{"compound": "monoclinic SrTaO2", "space_group": "C2/m, No. 12", "method": "rMGGAC", "density of states within about 0.4 eV of the Fermi level [states/eV per atom]": 0.490}
{"compound": "tetragonal AlNi3Pt4", "space_group": "I4/mmm, No. 139", "method": "DFT (LDA)", "density of states within about 0.4 eV of the Fermi level [states/eV per atom]": 1.349, "largest spin moment on one atom [μB]": 0.000}
{"compound": "orthorhombic HfVB4", "space_group": "Pmmm, No. 47", "system": "1/1 superlattice", "method": "DFT-r2SCAN", "density of states within about 0.4 eV of the Fermi level [states/eV per atom]": 0.373, "Drude plasma energy (mean over directions) [eV]": 4.962, "resistivity times mean free path, ρλ (mean over directions) [10⁻¹⁶ Ω m²]": 10.12}
{"compound": "orthorhombic YNi4Sn", "space_group": "Cmmm, No. 65", "method": "SCAN+rVV10", "density of states within about 0.4 eV of the Fermi level [states/eV per atom]": 0.752}
{"compound": "orthorhombic Co6Zn3Si2Ge", "space_group": "Cmmm, No. 65", "system": "ε_biax = -2% in the (001) plane", "method": "DFT-PBEsol", "density of states within about 0.4 eV of the Fermi level [states/eV per atom]": 0.526, "energy relative to the unstrained cell [meV/atom]": 3.887, "mean in-plane stress, positive in tension [GPa]": -3.195}
{"compound": "tetragonal Sc2MnAgC", "space_group": "P4/mmm, No. 123", "system": "uniaxial ε_[001] = +1.5%, ε⊥ = 0", "method": "DFT-HSE06", "density of states within about 0.4 eV of the Fermi level [states/eV per atom]": 0.433, "largest spin moment on one atom [μB]": 3.671, "energy relative to the unstrained cell [meV/atom]": 2.308, "uniaxial stress, positive in tension [GPa]": 2.801}
{"compound": "hexagonal HfS", "space_group": "P6_3/mmc, No. 194", "method": "DFT (LDA)", "density of states within about 0.4 eV of the Fermi level [states/eV per atom]": 0.346}
{"compound": "Sc4Ag4Al3In", "space_group": "Imm2", "method": "r2SCAN+SOC", "density of states within about 0.4 eV of the Fermi level [states/eV per atom]": 0.628, "energy of mixing from ScAgIn and ScAgAl in the P-6m2 structure [meV/atom]": 3.164}
{"compound": "orthorhombic Zr2SeS", "space_group": "Imma, No. 74", "method": "DFT-r2SCAN", "density of states within about 0.4 eV of the Fermi level [states/eV per atom]": 0.587, "highest zone-centre vibration of the computed cell [cm⁻¹]": 289.0}
{"compound": "orthorhombic Rh6Cu3SnSi2", "space_group": "Immm, No. 71", "method": "DFT (LDA)", "density of states within about 0.4 eV of the Fermi level [states/eV per atom]": 0.478}
{"compound": "Ru2Ni4AlGe5", "space_group": "I4/mmm", "method": "optB88-vdW", "density of states within about 0.4 eV of the Fermi level [states/eV per atom]": 0.418}
{"compound": "orthorhombic Zr4Mo4Al3Ga", "space_group": "Amm2, No. 38", "method": "DFT-PBEsol", "density of states within about 0.4 eV of the Fermi level [states/eV per atom]": 0.525}
{"compound": "GeNb2SiSb2", "space_group": "P-4m2", "method": "DFT-PBEsol", "density of states within about 0.4 eV of the Fermi level [states/eV per atom]": 0.234}
{"compound": "tetragonal La2W4SiGe3C2", "space_group": "I4mm, No. 107", "system": "-1.6% [110] uniaxial strain", "method": "rMS-RPBEl", "density of states within about 0.4 eV of the Fermi level [states/eV per atom]": 0.451}
{"compound": "orthorhombic VSe2", "space_group": "Pbca, No. 61", "system": "in the unit cell of HfSe2", "method": "DFT-PBEsol", "density of states within about 0.4 eV of the Fermi level [states/eV per atom]": 0.643, "spin polarisation near the Fermi level [%]": 73.30, "largest spin moment on one atom [μB]": 1.224}
{"compound": "cubic CoNi3Si8", "space_group": "Pm-3m, No. 221", "system": "-0.75% [110] uniaxial strain", "method": "DFT-HSE06", "density of states within about 0.4 eV of the Fermi level [states/eV per atom]": 0.106}
{"compound": "tetragonal Nb3S2", "space_group": "I4/mmm, No. 139", "method": "rVV10", "density of states within about 0.4 eV of the Fermi level [states/eV per atom]": 0.576}
{"compound": "AlB2-type MnB2", "space_group": "P6/mmm, No. 191", "system": "+3.38% shear deformation between [0001] and [11-20]", "method": "OFR2", "density of states within about 0.4 eV of the Fermi level [states/eV per atom]": 0.209, "largest spin moment on one atom [μB]": 2.508, "energy relative to the unstrained cell [meV/atom]": 3.542, "shear stress [GPa]": 4.353, "lab value": "unstrained MnB2 (P6/mmm): ordered moment 2.6 μB (powder, for Mn, neutron diffraction)"}
{"compound": "triclinic TaNbW2BC", "space_group": "P1, No. 1", "method": "DFT-PBEsol", "density of states within about 0.4 eV of the Fermi level [states/eV per atom]": 0.378, "shear modulus (Hill average) [GPa]": 152.1, "Young's modulus (Hill average) [GPa]": 384.7, "highest zone-centre vibration of the computed cell [cm⁻¹]": 748.0, "energy of mixing from TaNbW2C2 and TaNbW2B2 in the Pm structure [meV/atom]": -15.88, "Poisson's ratio (Hill average)": 0.265}
{"compound": "tetragonal Lu2ZnIn", "space_group": "P4/mmm, No. 123", "method": "SOGGA", "density of states within about 0.4 eV of the Fermi level [states/eV per atom]": 0.602}
{"compound": "orthorhombic V4Pd", "space_group": "Fmmm, No. 69", "method": "rev-vdW-DF2", "density of states within about 0.4 eV of the Fermi level [states/eV per atom]": 1.353}
{"compound": "orthorhombic TaNb3V4Al4", "space_group": "Pmm2, No. 25", "system": "+1% (001) biaxial strain, out-of-plane dimension fixed", "method": "DFT-HSE06", "density of states within about 0.4 eV of the Fermi level [states/eV per atom]": 0.601, "energy relative to the unstrained cell [meV/atom]": 4.102, "mean in-plane stress, positive in tension [GPa]": 4.038}
{"compound": "AlB2-type ZrB2", "space_group": "P6/mmm", "method": "HSE03", "density of states within about 0.4 eV of the Fermi level [states/eV per atom]": 0.098}
{"compound": "Ta4Pt", "space_group": "Fmmm", "method": "DFT-r2SCAN", "density of states within about 0.4 eV of the Fermi level [states/eV per atom]": 0.950}
{"compound": "orthorhombic Ba6SrCa2Zn3", "space_group": "Cmm2, No. 35", "method": "DFT-r2SCAN", "density of states within about 0.4 eV of the Fermi level [states/eV per atom]": 1.121}
{"compound": "monoclinic WF5", "space_group": "C2/c, No. 15", "system": "ε_biax = +1.2% in the (001) plane", "method": "r2SCAN+rVV10", "density of states within about 0.4 eV of the Fermi level [states/eV per atom]": 0.545, "energy relative to the unstrained cell [meV/atom]": 0.453, "mean in-plane stress, positive in tension [GPa]": 0.442}
{"compound": "L12 TiPd3", "method": "vdW-DF2", "density of states within about 0.4 eV of the Fermi level [states/eV per atom]": 1.181}
{"compound": "trigonal Ga3N2As", "space_group": "P3m1, No. 156", "system": "ε_biax = -2% in the (10-10) plane", "method": "DFT-PBEsol", "density of states within about 0.4 eV of the Fermi level [states/eV per atom]": 0.118, "energy relative to the unstrained cell [meV/atom]": 7.356, "mean in-plane stress, positive in tension [GPa]": -4.462}
{"compound": "monoclinic Ga6Sb3Se2S", "space_group": "C2/m, No. 12", "method": "DFT-r2SCAN", "density of states within about 0.4 eV of the Fermi level [states/eV per atom]": 0.346, "highest zone-centre vibration of the computed cell [cm⁻¹]": 167.3}
{"compound": "orthorhombic Mn2FeCoNi8", "space_group": "Fmmm, No. 69", "method": "MS-PBEl", "remark": "not the ground state", "density of states within about 0.4 eV of the Fermi level [states/eV per atom]": 0.789, "spin polarisation near the Fermi level [%]": -41.05, "largest spin moment on one atom [μB]": 3.532}
{"compound": "monoclinic Ca2NiPtGa", "space_group": "Cm, No. 8", "method": "DFT-HSE06", "density of states within about 0.4 eV of the Fermi level [states/eV per atom]": 0.376, "energy of mixing from Ca2Ni2Ga and Ca2Pt2Ga in the Immm structure [meV/atom]": -14.90}
{"compound": "Hf6CdAg5", "space_group": "Cmm2", "method": "r2SCAN+rVV10", "density of states within about 0.4 eV of the Fermi level [states/eV per atom]": 0.447}